At the PBEsol+DMFT level, Ni9ZnSb2 (space group I4/mmm) (I4/mmm order with 56% unlike pairs) shows a largest lasting moment of a d shell in the paramagnet of 0.136 μB, a largest instantaneous moment of a d shell of 0.984 μB and a mass enhancement of the quasiparticles of 1.655.
According to DFT (r2SCAN), tetragonal Hg2MgTe4Zn (space group P-4m2, #115) (-1% [001] uniaxial strain) has a mean electron effective mass of 0.07 m_e.
According to rev-vdW-DF2, orthorhombic Ag3KS2Se2Zr (space group Cmm2, #35) (+1% (001) biaxial strain) has a calculated smallest direct gap of 1.687 eV.
Experiment gives TaN (P-62m) a volume of 11.34 Å³/atom (diffraction). According to DFT (r2SCAN), hexagonal tantalum(III) nitride (space group P-62m, #189) has a volume of 11.4 Å³/atom.
At the MS-B86bl level, rhombohedral GdMg2Pt9 (space group R-3m, #166) (fixed Mg2GdNi9 cell) (remark: doubtful) shows a net magnetic moment of 0.58 μB/atom.
At the DFT (r2SCAN) level, orthorhombic Nb2NiV (space group Ama2, #40) (-0.8% [010] uniaxial strain) shows a longest distance from V to its first shell of neighbours of 3.039 Å and a mean transverse strain of 0.261 %.
According to DFT (r2SCAN), rhombohedral cesium hexafluorobromate(V) (space group R-3m, #166) (remark: doubtful) has a hole mass (harmonic mean over directions) of 5.755 m_e.
According to DFT (PBEsol), trigonal Hg2SeTe3Zn2 (space group P3m1, #156) has a formation energy of -0.28 eV/atom.
According to vdW-DF2, LaPt4NiGa2 (space group R-3m) has a density of states within about 0.2 eV of the Fermi level of 0.718 states/eV per atom.
At the DFT (PBEsol) level, tetragonal Al5Cu4Mn (space group P4/mmm, #123) (fixed MnCu4Zn5 cell) shows a net magnetic moment of 0.23 μB/atom.
At the WC level, Pt2CuGa (space group P4/mmm) shows a volume of 14.0 Å³/atom.
At the DFT (r2SCAN) level, Mg2Sc6O (space group Fm-3m) shows a formation energy of -0.72 eV/atom.